r2SCAN gives CsRb2MgBr5 in Immm (biaxially strained by -0.75% in the (100) plane) a static dielectric constant of 6.4.

r2SCAN predicts that ordered Ga2Te2.5S0.5 in Cm has a static dielectric constant of 9.3.

PBEsol predicts that SnPbCd2SeTe3 in Pm (remark: doubtful) has a static dielectric constant of 21.1.

PBEsol gives GaAl2BP4 in R3m (biaxially strained by +2.4% in the (0001) plane) (remark: doubtful) a static dielectric constant of 11.9.

r2SCAN+D3(BJ) predicts that K2MgH3F in Immm (biaxially strained by +2% in the (001) plane) has a static dielectric constant of 7.1.

r2SCAN+D3(BJ) gives KLaSi2O6 in Fm-3m a static dielectric constant of 22.0.

r2SCAN+D4 gives dimagnesium silicate (Mg2SiO4) in Fd-3m (+3% (110) biaxial strain, out-of-plane dimension fixed) a static dielectric constant of 8.6. Experiment gives unstrained Mg2SiO4 (forsterite, Pnma) a static permittivity of 6.2 (at 1 MHz).

PBEsol predicts that BaSrBiF in P4/nmm (remark: doubtful) has a static dielectric constant of 20.2.

PBEsol gives NaBaSF in P4/nmm (uniaxially strained by +1.2% along [001]) a static dielectric constant of 12.0.

PBEsol gives Fr2K2BrCl3 in Pm a static dielectric constant of 6.2.

PBEsol predicts that pyrite-type SiN2 (uniaxially strained by -2% along [111]) has a static dielectric constant of 10.8.

r2SCAN predicts that InMoO4F in C2/m (uniaxially strained by -3% along [001]) has a static dielectric constant of 6.1.

SOGGA predicts that FrBiF6 in R-3 has a static dielectric constant of 5.8.

r2SCAN gives beryllium telluride (BeTe) in P42/mnm (uniaxially strained by -1% along [110]) a static dielectric constant of 7.9.

r2SCAN+D4 gives Li2O in Fm-3m (+4.5% uniaxial strain along [001], other dimensions held) a static dielectric constant of 7.5. Experiment gives Li2O (Fm-3m) a static permittivity of 8.06 (by infrared reflectivity, on a single crystal).

r2SCAN predicts that NaLiCuPS4 in I-4 (+1.6% biaxial strain in the (001) plane) has a static dielectric constant of 8.9.

r2SCAN gives Cs2LiInF6 in P-3m1 a static dielectric constant of 8.3.

PBEsol gives MgCdGe2P4 in I-4 (at the lattice parameters of MgCdSi2P4) (remark: doubtful) a static dielectric constant of 12.7.

r2SCAN predicts that Ba2LaTaO6 in C2/m has a static dielectric constant of 38.3. As measured, Ba(La0.5Ta0.5)O3 (alloy) has a static permittivity of 37 (ceramic, microwave).

PBEsol gives Rb2AuH5 in I4mm a static dielectric constant of 6.3.

PBEsol gives CsAuH3 in I4/mmm a static dielectric constant of 9.0.

PBEsol predicts that Ba2LaNbO6 in R-3 (+1.6% biaxial strain in the (0001) plane, other dimensions held) has a static dielectric constant of 77.1. In the lab, unstrained Ba2LaNbO6 (phase not stated) shows a static permittivity of 37.4 (ceramic, at 7.2 GHz).

r2SCAN gives Na2LiAu3C6 in R32 a static dielectric constant of 6.8.

r2SCAN+D3(BJ)-ATM gives Y2SiMoO8 in I-4 a static dielectric constant of 15.5.

PBEsol gives antifluorite dilithium telluride in Fm-3m (-1.5% (001) biaxial strain, out-of-plane dimension fixed) a static dielectric constant of 8.0.

r2SCAN predicts that ordered Cd0.25Zn0.75S in Amm2 (biaxially strained by -0.8% in the (001) plane) has a static dielectric constant of 8.8.

r2SCAN gives Sc2BaSnO6 in R3 (at the lattice parameters of Sc2PbSnO6) a static dielectric constant of 14.9.

r2SCAN predicts that CaHOF in R3m (+1.6% (0001) biaxial strain, out-of-plane dimension fixed) has a static dielectric constant of 5.3.

PBEsol gives Mg2Zn2S3Te in Amm2 (remark: doubtful) a static dielectric constant of 8.8.

PBEsol gives La2ZnHfO6 in R-3 (at the lattice parameters of La2ZnPtO6) a static dielectric constant of 57.2.

PBEsol predicts that Si2GeO6 in Cm has a static dielectric constant of 10.3.

PBEsol predicts that Al2In2P3Sb in Pmm2 (remark: doubtful) has a static dielectric constant of 13.4.